Within GGA-PBEsol, Zn$_{2}$CdMgSi$_{2}$O$_{8}$ (No. 5) is found to have a volume of 12.0 Å³ per atom.
wurtzite cadmium oxide was studied in MS2, where its volume equals 16.2 Å³ per atom. Experiment gives CdO (Fm-3m) a volume of 12.94 Å³/atom (diffraction).